First-principles data

Task: estimate the r²SCAN result for NaScSe2O6 [Pnma] (+4.5% shear strain between [010] and [100]) (remark: doubtful: the cells may differ in a second way, such as a distortion that only some of them made, so their differences needn't come from the stated change).
Answer: calculated E_g (direct) 4.253 eV
Experimentally, unstrained NaScSe2O6 (Pnma) has an optical gap of 5.5 eV (298 K, UV-vis diffuse reflectance).

Task: estimate the GGA-PBE result for an isolated sheet of BiSb₃Se₃Te₃ (+2.4% in-plane biaxial strain).
Answer: electron effective mass 0.10 m_e

Task: estimate the GFN1-xTB (tight binding) result for tetragonal SnSi₂Ge₃ [I4̄m2] (under biaxial strain of -0.75% in the (001) plane).
Answer: volume 24.4 Å³/atom

Task: estimate the GGA-PBE result for orthorhombic Pd₂Ge [Pnma].
Answer: theoretical density 10.14 g/cm^3, average nearest-neighbor distance ⟨d_NN⟩ 2.487 angstrom, a-axis length 6.488 angstrom, unit-cell edge length b 3.780 angstrom, unit-cell parameter c 7.622 angstrom and mean Pd-site bond distance (CN = 13) 2.909 angstrom
Measurements on Pd2Ge (Fe2P type, P-62m) find a density of 10.69 g/cm³ (X-ray density).

Q: What does rVV10 give for YPbPI2 [P-6m2]?
A: The a-axis length is 4.537 angstrom, the unit-cell parameter c is 11.89 angstrom, the theoretical density is 4.549 g/cm^3 and the average nearest-neighbor distance ⟨d_NN⟩ is 3.055 angstrom.

Task: estimate the r2SCAN+rVV10 result for cubic ZnCd₃Te₄ [P4̄3m].
Answer: volume 33.0 Å³/atom

Task: estimate the HSE06@PBE result for rhombohedral Li₄NCl [R3̄m] (under biaxial strain of -3% in the (0001) plane).
Answer: calculated VBM–CBM gap 2.74 eV

Q: What does GGA-PBEsol give for cubic perovskite RbZnF₃ [Pm3̄m] (applied [110]–[001] shear of +0.75%) (remark: without LO-TO splitting)?
A: The maximum zone-center phonon frequency (no LO-TO splitting) is 379 cm^-1.